First-principles data

According to DFT-PBE, CrN (I4/mmm) has a largest spin moment on one atom of 2.065 μB. Experimentally, CrN (orthorhombic, Pnma) has an ordered moment of 2.4 μB (for Cr).
According to DFT-PBEsol, Mn2V2O7 (C2/m) has a largest spin moment on one atom of 4.014 μB. When Mn2V2O7 (alpha, triclinic, P-1) is measured, the ordered moment is 5.19 μB (single crystal, for Mn, 4 K, single-crystal neutron diffraction refinement).
According to r²SCAN+rVV10, VNbO4 (110) (I4_1md) (4.7 Å thick layer) has a largest spin moment on one atom of 1.452 μB.
At the DFT-PBEsol level, an arsenic atom occupying an oxygen lattice site (As_O) (site 5 of 6) in TaNbO5 (P2/m) (5% As substitution) shows a largest spin moment on one atom of 0.364 μB.
According to DFT-PBE, AgCrS2 (11-20) (R3m) (7.1 Å thick layer) has a largest spin moment on one atom of 2.697 μB.
According to DFT-PBEsol, Sr2TiMnO6 (Fm-3m) (remark: not the ground state) has a largest spin moment on one atom of 2.575 μB.
At the DFT-PBEsol level, a neutral Al vacancy (site 1 of 4) in GaAlAs2 (P3m1) (48-atom cell) shows a largest spin moment on one atom of 0.098 μB.
According to DFT-PBEsol, a neutral zirconium vacancy (V_Zr) in beta-Zr2N2S (40-atom supercell) has a largest spin moment on one atom of 0.366 μB.
At the DFT-PBE level, Fe3Si (110) (Fm-3m) (5.9 Å thick layer) shows a largest spin moment on one atom of 2.643 μB.
At the PBE+D3(BJ) level, a neutral magnesium vacancy (V_Mg) in rock-salt MgS (Fm-3m) (54-atom supercell) shows a largest spin moment on one atom of 0.002 μB.
According to DFT-PBE, a neutral nickel vacancy (V_Ni) (next to 4 Ni) in Cr23C6-type Ni23B6 (29-atom supercell) has a largest spin moment on one atom of 0.458 μB.
At the PBE+D3(BJ) level, a sheet of GdYBr6 (C2) (layer count 1) shows a largest spin moment on one atom of 6.766 μB.
According to TASK, Ni3Cl5Br (Cm) has a largest spin moment on one atom of 1.642 μB.
According to DFT (LDA), CrI3 (P3_112) has a largest spin moment on one atom of 3.356 μB. When CrI3 (R-3) is measured, the ordered moment is 3 μB (for Cr, 4 K, neutron powder diffraction).
At the DFT (LDA) level, CoCO3 (R-3c) (remark: not the ground state) shows a largest spin moment on one atom of 2.522 μB.
According to DFT-PBEsol, NiGa2S4 (C2/m) has a largest spin moment on one atom of 1.124 μB.